Calculated properties

HgBrCl (space group P212121) was studied in HSE06, where its computed least direct gap equals 3.47 eV. tetragonal PbO (space group P4̄2₁m, #113) was studied in HSE06, where its computed least direct gap equals 2.94 eV. When PbO (P4/nmm) is measured, the smallest direct gap is 2.84 eV (300 K, optical absorption). triclinic Bi₂₅O₂₄Cl₂₇ (space group P1, #1) was studied in r2SCAN+rVV10, where its computed least direct gap equals 3.00 eV. Within HSE06, rhombohedral ordered Cs₀.₈Rb₀.₂Br (space group R3̄m, #166) is found to have a computed least direct gap of 5.70 eV. orthorhombic MgFe₂O₄ (space group Cmcm, #63) was studied in r2SCAN+U, where its computed least direct gap equals 1.91 eV. triclinic K₂Fe₃U₂O₁₀ (space group P1, #1) was studied in r2SCAN+U, where its computed least direct gap equals 1.91 eV. Within r2SCANh, trigonal HfTi₂O₆ (space group P3̄, #147) is found to have a computed least direct gap of 4.29 eV and a density of 6.27 g/cm³. monoclinic Sb₂SeS₂ (space group Cm, #8) was studied in HSE06, where its computed least direct gap equals 1.56 eV. In experiments on Sb2SeS2 (alloy, Pnma), the band gap is 1.42 eV (film, optical transmission).